Computed values

We ran r2SCAN+D3(BJ) on In3GaSe3S (space group R3m) (at 2 GPa) and found that its volume is 26 Å3/atom. When CuRh2Pt (space group I-4m2) is calculated with TM, the volume is 14 Å3/atom. When Ba4As2HBr (space group R-3m) is calculated with rSCAN, the volume is 35 Å3/atom. We ran r²SCAN on half-Heusler HfRhBi and found that its volume is 22 Å3/atom. When Cu2CdGeSe2S2 (space group P1) is calculated with PBEsol+D3, the volume is 20 Å3/atom. When Zr4TeSe3 (space group I4mm) is calculated with vdW-DF3-opt1, the volume is 21 Å3/atom. We ran GGA-PBEsol on HfZrSiGeO8 (space group I-4m2) and found that its volume is 11 Å3/atom. We ran GGA-PBEsol on Na2LiInBr2Cl4 (space group P1) (+0.8% uniaxial strain along [100]) and found that its volume is 27 Å3/atom. We ran MACE-MPA-0 (machine-learned potential) on PdNi2InSb (space group P3m1) (at 2.5 GPa) and found that its volume is 16 Å3/atom. We ran LDA on Rb2Sc2F4Br3Cl (space group I4mm) (-4.5% biaxial strain in the (001) plane) and found that its volume is 22 Å3/atom. When ScZrW4 (space group F-43m) is calculated with r2SCAN+SOC, the volume is 18 Å3/atom. We ran GGA-PBEsol on KAlSeTe (space group I2_12_12_1) and found that its volume is 32 Å3/atom. We ran HISS on CaPdRuGe2 (space group I-4m2) and found that its volume is 18 Å3/atom. We ran OFR2 on Y3PdAg2 (space group P-3m1) and found that its volume is 22 Å3/atom. We ran GGA-PBEsol on Zr2Mg3Ge (space group Pmm2) and found that its volume is 20 Å3/atom. When AgPtCu4 (space group F-43m) is calculated with r²SCAN, the volume is 13 Å3/atom. When PtAg3 (space group Pm-3m) is calculated with PET-OMAD-S (machine-learned potential), the volume is 16 Å3/atom. We ran GGA-PBEsol on In4PAsSb2 (space group I-42m) and found that its volume is 31 Å3/atom. When NaNO2 (space group Imm2) is calculated with GGA-PBEsol, the volume is 13 Å3/atom. As measured, it has a volume of 13.92 Å³/atom (diffraction). We ran HSE03 on Fe4SbAs (space group Imma) and found that its volume is 16 Å3/atom. When aluminium orthovanadate (space group Cmcm) is calculated with PET-MAD-S 1.6 (machine-learned potential), the volume is 11 Å3/atom. When Ca2PtIn (space group P4/mmm) is calculated with PET-MAD-S 1.6 (machine-learned potential), the volume is 24 Å3/atom. When LaYO2 (space group R-3m) is calculated with r²SCAN, the volume is 21 Å3/atom. We ran BEEF-vdW on Pd2AgZn (space group Fm-3m) (at 8 GPa) and found that its volume is 15 Å3/atom. We ran GGA-PBEsol on chalcopyrite AgGaS2 (space group I-42d) and found that its volume is 21 Å3/atom. In the lab, it shows a volume of 21.30 Å³/atom (diffraction). We ran r²SCAN on Ba2LaTaO6 (space group R-3) (-1.2% biaxial strain in the (10-10) plane) and found that its volume is 16 Å3/atom. We ran r2SCAN-L on Cu2CdSnS2Se2 (space group C2) and found that its volume is 23 Å3/atom. When wurtzite beryllium monosulfide (+1.5% biaxial strain in the (11-20) plane) is calculated with LDA, the volume is 14 Å3/atom. When mercury(II) selenide (space group C2) is calculated with r2SCAN+D3(BJ), the volume is 26 Å3/atom. Experiment gives HgSe (F-43m) a volume of 28.07 Å³/atom (diffraction). We ran r²SCAN on Sr4CaS5 (space group I4/mmm) and found that its volume is 27 Å3/atom. We ran LDA on ScBiSb2Te6 (space group R3m) and found that its volume is 31 Å3/atom. When W2AgCuAl8 (space group P312) is calculated with r²SCAN, the volume is 15 Å3/atom.